Calculations on Cd₂S₂Se₃TeZn₄ (C2, #5) with GLLB-SC yield an effective mass of electrons of 0.13 m_e. With AM05, we obtain for Ag₂Ga₂S₃Te (C2, #5) ((010) biaxial strain, ε = +1.5%) an E(ε) − E(0) of 1.954 meV per atom and an average in-plane stress (tensile positive) of 0.947 GPa. Calculations on I₄K₂Se (I4/mmm, #139) with PBEsol yield a total (electronic + ionic) dielectric constant of 8.7. With LDA (VWN), we obtain for Ba3CaTe4 (P4/mmm) a hole effective mass m_h* harmonically averaged over directions of 0.372 m_e. Calculations on Cs₂Mg₂S₄Sr (C2/m, #12) with PBEsol+D3(BJ) yield an atomic volume of 27.4 A^3/atom. Calculations on LaScO2 (R-3m) with r²SCAN (remark: without LO-TO splitting) yield a highest Γ-point phonon frequency of 608 cm⁻¹. Calculations on cubic CdO2 (Pa-3) with r²SCAN yield an atomic volume of 12.5 A^3/atom. Calculations on CdKNaO₂ (C2/m, #12) (lattice parameters set to RbNaCdO₂ values) with r²SCAN yield a calculated direct band gap of 1.494 eV. Calculations on COTi₂ (I4₁/amd, #141) with r²SCAN yield a unit-cell parameter a of 4.274 Å, a unit-cell parameter c of 8.726 Å, a density ρ of 5.156 g cm⁻³ and an average nearest-neighbor distance of 2.078 Å. Calculations on B₂FeLa₂NiRh₄ (I4/mmm, #139) with PBEsol yield a net magnetic moment μ of 0.16 Bohr magnetons per atom. Calculations on CGa₂Ti₆ (P4/mmm, #123) with LDA (remark: doubtful: it includes the strain energy of another functional's geometry) yield an E_f of -0.51 eV per atom. With LDA, we obtain for Ag₂S₄SiZn (I4̄, #82) an E_f of -0.61 eV per atom. With r²SCAN, we obtain for CoNiPt₂ (P4/mmm, #123) a net magnetic moment μ of 0.95 Bohr magnetons per atom. As measured, PbSnO3 (Fd-3m) has a band gap of 2.8 eV (powder, UV-vis diffuse reflectance). Calculations on lead metastannate (PbSnO₃) (R3̄c, #167) with DSH yield a calculated direct band gap of 4.732 eV. Calculations on distrontium silicate (Sr₂SiO₄) (P2₁/m, #11) with revPBE0 yield a Debye temperature from elastic constants of 316.4 K. With r2SCAN+SOC, we obtain for AgCuAl4 (P4/mmm) an atomic volume of 17.1 A^3/atom. Calculations on MnAl (Pm-3m) (+1.6% biaxial strain in the (110) plane) with MACE-MPA-0 (machine-learned potential) (remark: without LO-TO splitting) yield a highest Γ-point phonon frequency of 267 cm⁻¹. With TASK, we obtain for Bi2S2Se (R-3m) (remark: doubtful) a hole effective mass m_h* harmonically averaged over directions of 1.448 m_e. With HSE06, we obtain for BaMgAu2Si2 (P-3m1) a calculated bandgap of 0.00 eV. With LDA, we obtain for C₂Ge₇Sn (I4̄m2, #119) ((100) biaxial strain, ε = +2%) (remark: doubtful) a density of electronic states g(E) within roughly 0.2 eV on either side of the Fermi level of 0.209 states/eV per atom. With r²SCAN, we obtain for Pd4AuIn (C2/m) (at 12 GPa) an atomic volume of 15.1 A^3/atom. With PBEsol, we obtain for LiRbSe (P4/nmm, #129) (lattice parameters set to KLiSe values) a calculated bandgap of 2.69 eV. With PET-OMat-S (machine-learned potential), we obtain for AlB2-type niobium diboride (remark: without LO-TO splitting) a highest Γ-point phonon frequency of 767 cm⁻¹. Calculations on V2O (P-3m1) with r²SCAN yield an atomic volume of 10.4 A^3/atom.